Simulation summary

rhodochrosite (manganese carbonate) (-1% uniaxial strain along [0001]) was studied in mBJ, where its magnetization M equals 0.00 μB/atom.

Within rSCAN, CrGaB2O6 (space group R-3) (+2.25% uniaxial strain along [0001]) is found to have a magnetization M of 0.30 μB/atom.

ZrRuMnAl (space group F-43m, No. 216) (-1.6% uniaxial strain along [001]) was studied in PBEsol, where its magnetization M equals 0.49 μB/atom.

Within r²SCAN+rVV10, Fe2Pd3Ni3 (space group Pmmm, No. 47) (-1% biaxial strain in the (001) plane) is found to have a magnetization M of 1.25 μB/atom.

Gd2MoO2 (space group I4/mmm, No. 139) (-1% uniaxial strain along [001]) was studied in HSE06, where its magnetization M equals 3.60 μB/atom.

Within r2SCAN, Ir2Ni (space group Cmmm) is found to have a magnetization M of 0.47 μB/atom.

Fe3Co4Pt3 (space group P3m1) was studied in vdW-DF2, where its magnetization M equals 1.60 μB/atom.

Fe2Pd3Pt2Ni (space group Amm2) (-4.5% uniaxial strain along [010], other dimensions held) was studied in r2SCAN, where its magnetization M equals 1.03 μB/atom.

FeZn (space group P4/mmm, No. 123) was studied in vdW-DF-cx+SOC, where its magnetization M equals 1.14 μB/atom.

chromium pentafluoride (space group C2/m, No. 12) was studied in r²SCAN+D3(BJ), where its magnetization M equals 0.17 μB/atom.

Within HSE06, WFePt6 (space group P4/mmm, No. 123) is found to have a magnetization M of 0.03 μB/atom.

Within PBEsol+SOC, Co3NiCu2 (space group P4mm, No. 99) is found to have a magnetization M of 0.89 μB/atom.

Within LDA, Y2Mn3OsSi4 (space group P-4m2, No. 115) is found to have a magnetization M of 0.56 μB/atom.

CoCu (space group Pmma, No. 51) (at 20 GPa) was studied in r2SCAN, where its magnetization M equals 0.91 μB/atom.

Within LDA, NiC2N2SeS (space group Cm) (spins parallel) is found to have a magnetization M of 0.29 μB/atom.

Within HLE17, ilmenite-type nickel titanate (at 8 GPa) is found to have a magnetization M of 0.40 μB/atom. In experiments on NiTiO3 (R-3) at ambient pressure, the saturation moment per atom is 0.446 μB (in a saturating field, 1.5 K, pulsed-field magnetisation).